DFT results

We ran PBE on hexagonal-diamond Ge and found that its V/N is 24 A^3/atom. Experiment gives Ge (Fd-3m) a volume of 22.64 Å³/atom (298 K, diffraction).
We ran PBEsol on Pt4Au3Ag2Sn3 (#164) and found that its V/N is 17 A^3/atom.
We ran PBE on AgCu7O4 (#166) (-4.5% uniaxial strain along [1-100]) and found that its V/N is 14 A^3/atom.
When TlGaPAs (#25) is calculated with PET-MAD-S 1.6 (machine-learned potential), the V/N is 25 A^3/atom.
We ran rev-vdW-DF2 on AlB3N3P (#187) and found that its V/N is 13 A^3/atom.
When V6CN5 (#10) (+2% biaxial strain in the (001) plane) is calculated with GFN1-xTB (tight binding), the V/N is 9 A^3/atom.
We ran PBEsol on HfGeO4 (#115) and found that its V/N is 10 A^3/atom. As measured, HfGeO4 (I41/a) has a volume of 10.34 Å³/atom (diffraction).
We ran PBEsol on LiMgAlF6 (#149) and found that its V/N is 10 A^3/atom.
We ran PBEsol on AuAg3In2 (P-6m2) (+1.2% biaxial strain in the (0001) plane) and found that its V/N is 19 A^3/atom.
When PdAuAg6 (P4/mmm) (-0.8% biaxial strain in the (001) plane) is calculated with vdW-DF-cx, the V/N is 17 A^3/atom.
When GeSi2N4 (#74) (+2.4% uniaxial strain along [100]) is calculated with GFN1-xTB (tight binding), the V/N is 10 A^3/atom.
We ran optB88-vdW on CoPtSi4 (P4/mmm) and found that its V/N is 15 A^3/atom.
When Ta3S4 (#176) is calculated with SevenNet-l3i5 (machine-learned potential), the V/N is 19 A^3/atom.
When InB3O6 (#5) is calculated with MACE-MPA-0 (machine-learned potential), the V/N is 12 A^3/atom.
We ran MACE-MPA-0 (machine-learned potential) on AgLi7O4 (#166) and found that its V/N is 13 A^3/atom.
When tetragonal KNbO3 (+0.8% uniaxial strain along [100]) is calculated with PBE, the V/N is 14 A^3/atom. When unstrained KNbO3 (P4mm) is measured, the volume is 12.98 Å³/atom (diffraction).